anticotunnite Li$_2$O, +1.2% (001) biaxial strain by PBE0 → theoretical band gap 8.09 eV; vs experimental value: unstrained Li2O (Fm-3m): band gap = 8.0 eV (single crystal)
RbBaP in No. 216 by PET-OMAD-S (machine-learned potential) → bulk modulus 20 GPa
Sc$_4$InGa in No. 38 by HSE → volume 21.9 Å³ per atom
CsAuS in No. 63 by r²SCAN0 → theoretical smallest direct gap 3.889 eV
γ-GaSe by r²SCAN+D3(BJ) → volume 24.5 Å³ per atom; vs experimental value: GaSe (P63/mmc): volume = 24.13 Å³/atom (diffraction)
D1a MoNi$_4$ by r²SCAN → resistivity from phonons at 300 K (in the basal plane) 38.73 μΩ cm, resistivity from phonons at 300 K (along c) 26.49 μΩ cm, electron-phonon coupling constant λ 0.316, electrons' mean free path at 300 K 3.765 nm; vs experimental value: resistivity = 48 μΩ cm (298 K)
Cs3AuC4N4 in R3c by r²SCAN (remark: without LO-TO splitting) → highest zone-center phonon 2136 cm⁻¹
δ′-NbN, pressurized to 5 GPa by r²SCAN → elastic Debye temperature 773.9 K; vs experimental value: NbN (hexagonal epsilon-NbN, P63/mmc) at ambient pressure: Debye temperature = 738 K (ceramic, 300 K, from elastic constants, ultrasonic interferometry)
AlLa$_2$Y in No. 119 by WC → mean Fermi velocity 2.641 10⁵ m/s
SrLaNi4 in #216 by DFT-LDA → formation energy -0.20 eV per atom
Ag$_2$CdGeS$_2$Se$_2$ in No. 42 by PBEsol+D3(BJ) (remark: doubtful: the gap is so narrow that the bands may be crossed or inverted) → theoretical smallest direct gap 0.124 eV
Sc2InN in C2/m by HSE → density of states within about 0.4 eV of the Fermi level 0.394 states/eV per atom